DFT results

Formula & Symmetry & System & measured & Functional & Remark & Atomic volume [Å³/atom] \\
\hline
AgInAu & Ima2 & - & - & LDA & - & 18.6 \\
CaMn2P2 & P-3m1 & -1.5% uniaxial strain along [0001] & - & TPSS & doubtful & 16.6 \\
CrRh4 & I4/m & -0.5% uniaxial strain along [100] & - & SevenNet-0 (machine-learned potential) & - & 13.8 \\
K3H2F & I4/mmm & - & - & r²SCAN & - & 20.9 \\
rhombohedral ordered PbZnS$_{1.5}$Se$_{0.5}$ & R3m & - & - & r²SCAN & - & 27.0 \\
tetragonal ZrGeTe & P4/nmm & - & volume 21.42 Å³/atom (diffraction) & MS0 & - & 21.3 \\
cubic zirconium oxide & Fm$\bar{3}$m & - & volume 11.34 Å³/atom (diffraction) & GGA-PBEsol & - & 10.8 \\
orthorhombic HfAgGa intermetallic & Amm2 & - & - & PET-OMat-S (machine-learned potential) & - & 18.2 \\